First-principles data

Compound, Symmetry, System, Functional, Result, expt.
Cu2CdGeTe4, I-42m, +3% shear strain between [110] and [001], DFT-HSE06, theoretical smallest direct gap 0.678 eV; energy relative to the unstrained cell 1.870 meV/atom; shear stress 0.960 GPa, -
Ga2Te5, I4/m, -, evGW0@r2SCAN, theoretical smallest direct gap 1.889 eV, "Ga2Te5 (I4/m): smallest direct gap = 1.36 eV (film, optical absorption corrected for scattering)"
SrCd2N2, No. 164, -, DFT-HSE06, theoretical smallest direct gap 0.470 eV; hole mass (harmonic mean over directions) 0.184 m_e, -
ordered Hf0.5Ti0.5O2, No. 59, -, AM05, theoretical smallest direct gap 2.258 eV, -
BaSrSnO4, No. 36, -, evGW0@r2SCAN, theoretical smallest direct gap 5.016 eV, -
NaAu3TiTe4, No. 215, -, DD-PBE0, theoretical smallest direct gap 1.629 eV, -
orthorhombic CaTiO3, Pnma, -, DFT-HSE06, theoretical smallest direct gap 3.967 eV, "smallest direct gap = 3.5 eV (orthorhombic perovskite, Gamma-Gamma, approximate)"
Li2HgSnS2Te2, No. 5, +5.4% [010]/[001] shear strain, LAK, theoretical smallest direct gap 1.572 eV, -
ZnPbHg6S8, No. 6, same cell size and shape as ZnPbHg6Se8, DFT-r2SCAN, theoretical smallest direct gap 0.839 eV, -
RuO4, No. 15, -, EV93, theoretical smallest direct gap 2.519 eV, -
ordered Cd0.2Hg0.6Mg0.2Te, No. 160, -, TASK, theoretical smallest direct gap 0.405 eV, -
CSe2, P42/mnm, at 1.5 GPa, HSE06+D3(BJ), theoretical smallest direct gap 2.563 eV, -
IrAuS4, No. 10, ε_biax = +0.75% in the (001) plane, DFT-HSE06, "theoretical smallest direct gap 1.616 eV; hole mass (harmonic mean over directions) 0.630 m_e; energy relative to the unstrained cell 1.393 meV/atom; mean in-plane stress, positive in tension 1.561 GPa", -
ScO2, No. 12, "+2.4% biaxial strain parallel to (001), zero out-of-plane strain", DFT-HSE06, "theoretical smallest direct gap 5.335 eV; hole mass (harmonic mean over directions) 2.025 m_e; mean in-plane stress, positive in tension 9.539 GPa", -
Sr2SI2, R-3m, -, DD-RSH-CAM, theoretical smallest direct gap 5.522 eV, -
Ag2InBiI6, No. 146, -, LC-ωPBE, theoretical smallest direct gap 7.226 eV, -